Computed values

Calculations on the cesium mercury sulfide Cs2Hg3S4 in No. 72 with revTPSS yield an average volume per atom of 30 A^3/atom. In the lab, Cs2Hg3S4 (Ibam) shows a volume of 29.19 Å³/atom (293 K, diffraction). Calculations on the thallium chromium selenide TlCr5Se8 in No. 12 with optB86b-vdW yield an average volume per atom of 20 A^3/atom. Experiment gives it a volume of 20.76 Å³/atom (diffraction).